## In4Ni2MgCa (Amm2, no. 38), zirconium-for-calcium substitution, sublattice concentration 1/4
PBEsol+DMFT results
largest lasting moment of a d shell in the paramagnet: 0.042 μB
largest instantaneous moment of a d shell: 0.964 μB

## VNbO4 (Pbcn)
GGA-PBEsol results
formation energy: -2.57 eV/atom

## Pt3Mo (Pmmm, no. 47), nickel-for-platinum substitution (next to 4 Mo and 8 Pt), 4.17% Ni substitution
r2SCAN meta-GGA results
lattice constant a: 2.765 Å
lattice constant b: 3.958 Å
lattice constant c: 5.507 Å
mean distance from the doped site to its 12 nearest neighbours: 2.730 Å
change in volume per atom: -0.777 %

## TaYN2O (Pnma, no. 62)
SevenNet-l3i5 (machine-learned potential) results
volume: 12.5 Å³/atom

## Zn8ScMg3 (P3m1, no. 156)
r2SCAN meta-GGA results
lattice constant a: 5.151 Å
lattice constant c: 8.427 Å

## 1T-WSe2 (P-3m1)
r2SCAN+rVV10 results
volume: 20.8 Å³/atom
observed: WSe2 (P63/mmc): volume 20.26 Å³/atom (diffraction)

## (10-11) Cu7Au6 surface (R-3m, no. 166), film thickness 4.2 Å
HSE06 hybrid DFT results
work function: 4.79 eV

## CoAg (P-3m1)
GGA-PBEsol results
volume: 13.7 Å³/atom

## (10-10) In2CuNi2 surface (P-3m1, no. 164), film thickness 14.3 Å
DFT-LDA results
work function: 4.63 eV

## FeLa2LiO6 (R-3, no. 148), scandium-for-lanthanum substitution, sublattice concentration 1/8
r2SCAN+rVV10 results
remark: not the ground state
net spin moment of the cell: 12 μB
largest spin moment on one atom: 2.435 μB

## CrNb2ZrC4 (R3m, no. 160)
r2SCAN meta-GGA results
remark: doubtful
volume: 11.1 Å³/atom

## CoPtNi2Al4 (P4mm), (110) surface, 10.2 Å film
HSE06 hybrid DFT results
density of states within about 0.2 eV of the Fermi level: 0.235 states/eV per atom
spin polarisation near the Fermi level: -2.31 %
largest spin moment on one atom: 1.693 μB

## (010) ordered Mg0.2Zn0.8Se0.8Te0.2 surface (Imm2, no. 44), film thickness 6.1 Å
GGA-PBEsol results
electron affinity: 3.73 eV

## Zr2La2O7 pyrochlore, germanium-for-oxygen substitution (next to 4 La), sublattice concentration 1/28
r2SCAN+rVV10 results
substitution energy: 11.72 eV

## Ta3AsP2 (P-6m2), (11-20) surface, 8.3 Å film
HSE06 hybrid DFT results
remark: doubtful: it includes the strain energy of another functional's geometry
surface energy: 2.63 J/m2

## (110) AlCo2Ta2Sb surface (I-42d, no. 122), film thickness 10.2 Å
GGA-PBEsol results
surface energy: 2.55 J/m2

## ordered Ga0.875Al0.125As0.125Sb0.875 (R3m, no. 160)
HSE06 hybrid DFT results
calculated gap between filled and empty levels: 0.065 eV

## (11-20) ordered Hg0.5Zn0.5O surface (R-3m, no. 166), film thickness 6.4 Å
DFT-LDA results
electron affinity: 4.79 eV

## Al2PtPd5 (I4/mmm, no. 139)
GGA-PBEsol results
volume: 14.3 Å³/atom

## CdSn4Te5 (I4/mmm), neutral Cd-on-Te antisite (next to 4 Cd and 2 Sn), 50-atom cell, from the pure elements
GGA-PBEsol results
formation energy: 1.61 eV

## SnIn5Sb3Te (P1, no. 1), neutral indium vacancy (site 3 of 5), supercell of 30 atoms
GGA-PBEsol results
calculated gap between filled and empty levels: 0.000 eV

## ordered Mg0.25Zn0.75O (Cmcm, no. 63), neutral oxygen vacancy (site 1 of 2), supercell of 32 atoms
PBEsol0 results
calculated widest gap near the Fermi level: 3.644 eV
calculated gap between filled and empty levels: 3.644 eV
observed: Mg0.25Zn0.75O (alloy, wurtzite, P63mc): band gap 3.8 eV (film, 300 K, optical absorption)

## Pb3SnNb2 (Fdd2, no. 43)
r2SCAN meta-GGA results
mean distance from Pb to its 15 nearest neighbours: 3.446 Å

## MoB (Pnma, no. 62)
GGA-PBEsol results
volume: 10.2 Å³/atom
observed: MoB (I41/amd): volume 10.23 Å³/atom (diffraction)